DFT results

1. NiFe (space group C2/m), +1.5% biaxial strain in the (100) plane, other dimensions held: DFT-PBEsol density of states within about 0.2 eV of the Fermi level 0.883 states/eV per atom, mean Fermi velocity 3.013 10⁵ m/s, spin polarisation near the Fermi level -62.70 %, largest spin moment on one atom 2.700 μB; vs lab value: unstrained Fe0.5Ni0.5 (alloy, Fm-3m): ordered moment = 2.6 μB (for Fe, neutron diffraction and magnetometry)
2. NbWSSe3 (space group P3m1), +1% isotropic strain within the (0001) plane: PBE+D3(BJ) volume 20.1 Å³/atom
3. HfZr3O8 (space group Pmm2), +3% biaxial strain in the (010) plane, other dimensions held: PET-OMat-S (machine-learned potential) (remark: without LO-TO splitting) highest zone-center phonon frequency 674 cm-1
4. Co2PBr (space group R3m): SevenNet-l3i5 (machine-learned potential) lowest optical phonon at the zone centre (negative if imaginary) 77.34 cm⁻¹
5. MgZn4O5 (space group P63mc): MACE-MPA-0 (machine-learned potential) formation energy -1.81 eV/atom
6. M'-type yttrium orthotantalate, +2.4% isotropic strain within the (001) plane: DFT-PBEsol calculated band gap 3.98 eV; vs lab value: unstrained YTaO4 (P2/c): band gap = 5.1 eV (powder, absorption edge and luminescence excitation)
7. WMo3Te8 (space group Imm2), +2% isotropic strain within the (010) plane: rev-vdW-DF2 (remark: doubtful) mean electron effective mass 0.80 m_e
8. ZnCd2F2Br4 (space group Pmmm): DFT-PBEsol highest zone-centre vibration of the computed cell 550.8 cm⁻¹, energy relative to the I4/mmm order -8.001 meV/atom
9. tin(II) selenide (SnSe), 2D form: DFT-r2SCAN (remark: doubtful: it relaxed to a cell whose proportions differ from the given one's by over 8%) ionization energy 4.74 eV
10. SnSiO4 (space group C2), -3% isotropic strain within the (100) plane: DFT-PBE longest distance from Si to its first shell of neighbours 1.642 Å, strain normal to the (100) plane 0.930 %
11. TaMoN2 (space group P3m1): PET-OMAD-S (machine-learned potential) highest zone-centre vibration of the computed cell 614.1 cm⁻¹
12. GeSi5N8 (space group Pm), -3.6% isotropic strain within the (100) plane: GFN1-xTB (tight binding) calculated smallest direct gap 4.243 eV
13. MgZnTe2 (space group P-4m2): DFT-PBEsol volume 30.5 Å³/atom
14. NiAu (space group C2/m), -1% biaxial strain in the (100) plane: SevenNet-l3i5 (machine-learned potential) volume 14.4 Å³/atom
15. CdZn3S4 (space group P3m1): DFT-PBEsol elastic constant C33 140.2 GPa, elastic constant C44 22.78 GPa
16. Sn8SSe7 (space group Pm): DFT-HSE06 calculated smallest direct gap 1.074 eV